Simulation summary

formula; space group; functional; remark; result; expt.
Na3MoO4Cl; P4/nmm; GGA-PBE; -; "unit-cell parameter a 7.593 angstrom; c-axis lattice parameter 5.402 angstrom"; a = 7.494, c = 5.341 Å (296 K, diffraction)
Ba3Gd2P4S16; Pbcn; r²SCAN; -; spin magnetic moment μ_S on the gadolinium atom 6.98 μB; -
bromellite (BeO); -; GGA-PBE; -; "orientation-averaged shear modulus G 154 GPa; E (polycrystalline average) 371 GPa; Poisson's ratio (polycrystalline average) 0.205; C11 428 GPa; C12 117 GPa; C13 83.2 GPa"; shear modulus = 161.8 GPa (polycrystal, 298 K), Young's modulus = 300 GPa (ceramic of density 2.80), Poisson's ratio = 0.26 (ceramic, 99.5% BeO), C11 = 460.6 GPa (bromellite, single crystal), C12 = 125 GPa (from X-ray data), C13 = 88 GPa (bromellite)
chalcopyrite CdSnP2; -; rVV10; -; "unit-cell parameter a 6.002 angstrom; c-axis lattice parameter 11.767 angstrom"; a = 5.9, c = 11.52 Å
ZrSiS; P4/nmm; rVV10; -; "longitudinal sound velocity 7.01 km s⁻¹; transverse acoustic velocity 4.20 km s⁻¹; Θ_D 529 K"; -
Ni; Fm-3m; r²SCAN0; -; average volume per atom 12.0 Å³/atom; volume = 10.94 Å³/atom (diffraction)
YGa; Cmcm; GGA-PBEsol; -; heat of formation -0.70 eV atom⁻¹; formation enthalpy = -140 kJ/mol (powder, high-temperature direct synthesis calorimetry)
CsBi3Se5; Pnma; optB86b-vdW; -; computed smallest valence-to-conduction band separation at the same k-point 1.07 eV; -
neighborite (NaMgF3); -; GGA-PBE; -; computed smallest valence-to-conduction band separation at the same k-point 6.74 eV; -
MgIn2S4; Imma; BLYP; in the model cell's axes, which needn't be the real crystal's; "C11 103 GPa; C12 24.3 GPa; C13 47.8 GPa; C33 76.2 GPa; C44 36.3 GPa; C66 14.0 GPa"; -
rock-salt KF; -; BLYP; -; average volume per atom 20.4 Å³/atom; volume = 19.11 Å³/atom (diffraction)
PbF2; Fm-3m; revTPSS; -; average volume per atom 17.4 Å³/atom; volume = 17.38 Å³/atom (diffraction)